Calculated properties

formula; symmetry; case; functional; result; measured
ZnY2ScN; P4/mmm; -; PBEsol; "density of states within about 0.2 eV of the Fermi energy 0.763 states/eV per atom; polycrystalline shear modulus in the Voigt-Reuss-Hill approximation 64.01 GPa; isotropic Young's modulus in the Voigt–Reuss–Hill (VRH) scheme 156.7 GPa; elastic modulus C11 189.9 GPa; elastic modulus C12 23.08 GPa; elastic modulus C13 60.31 GPa"; -
SrRuCuSi2; I-4m2; -; AM05; density of states within about 0.2 eV of the Fermi energy 0.600 states/eV per atom; -
Ni2AuIn; P4/mmm; -; r²SCAN; volume 14.4 Å3/atom; -
HfAl2; Cmmm; -; SevenNet-l3i5 (machine-learned potential); minimum optical phonon frequency ω_min at the Γ point (imaginary modes negative) 95.24 cm⁻¹; -
ZnAlAsS; R3m; under biaxial strain of -3.6% in the (0001) plane; LC-ωPBE; theoretical bandgap energy 6.77 eV; -
BaYF5; P4/mmm; -; BLYP; volume 15.2 Å3/atom; -
YCd2PO6; R-3; -; HSE06; minimum optical phonon frequency ω_min at the Γ point (imaginary modes negative) 62.54 cm⁻¹; -
Ti4NiPd; P4/mmm; -; r²SCAN; volume 15.2 Å3/atom; -
Cu2ZnZrSe4; I-42m; -; HSE06; theoretical bandgap energy 1.81 eV; -
Mg2Sb3As; C2; -; SCAN; theoretical minimum vertical band gap 1.013 eV; -
PdAuNiSn2; P3m1; under biaxial strain of +1% in the (10-10) plane, other dimensions fixed; optB88-vdW; "density of states within about 0.2 eV of the Fermi energy 0.411 states/eV per atom; strain energy 2.591 meV atom⁻¹; direction-averaged in-plane stress σip (positive for tension) 2.126 GPa"; -
Lu2Ge2O7; C2/m; -; mBEEF; volume 13.6 Å3/atom; Lu2Ge2O7 (P41212): volume = 12.57 Å³/atom (diffraction)